First-principles data

Calculations on Ru substituting for Ta (site 1 of 2) in 6R-TaSe2 [R3m] (1 in 8) with r2SCAN+D3(BJ) yield a substitution energy E_sub of 0.8 eV.
Calculations on neutral V_{H} in HLaO [R-3m, No. 166] (24-atom cell) with r²SCAN yield a net spin magnetization integrated over the cell of 1 μB and a largest local magnetic moment (spin contribution) of 0.051 μB.
With HSE06, we obtain for the (110) surface of Al3Mn4Ta [P4/mmm, No. 123] (10.6 Å film) a computed bandgap energy of 0.0 eV.
With DD-RSH-CAM, we obtain for a neutral Sb vacancy in K2Pb2AsSb [P3m1] (24-atom cell) (remark: doubtful) a net spin magnetization integrated over the cell of 0.500 μB and a largest local magnetic moment (spin contribution) of 0.038 μB.
Calculations on barium cobaltite [Cmcm, No. 63] with PBEsol yield a density of states within about 0.2 eV of the Fermi energy of 0.710 states/eV per atom, a DOS spin polarization near E_F of -74.86 % and a largest local magnetic moment (spin contribution) of 0.678 μB. In the lab, BaCoO3 (hexagonal, chains of face-sharing CoO6 octahedra, P63/mmc) shows an ordered moment of 0.53 μB (for Co, neutron powder diffraction).
Calculations on the (100) surface of GeSiSrZn2 [I4mm, No. 107] (8.7 Å film) with HSE06 (remark: doubtful) yield a density of states within about 0.2 eV of the Fermi energy of 0.239 states/eV per atom.
With r2SCAN+D4, we obtain for neutral V_{Cl} (next to 2 Li and 1 Tl) in Cl4LiTl [C2/m, No. 12] (36-atom cell) (remark: doubtful) a net spin magnetization integrated over the cell of 0.500 μB and a largest local magnetic moment (spin contribution) of 0.136 μB.
With r²SCAN, we obtain for Al2Pd5Y [Fmmm, No. 69] (remark: doubtful: a label or description may not fit the structure that was computed) a cell parameter a of 5.809 Å and a unit-cell parameter b of 5.812 Å.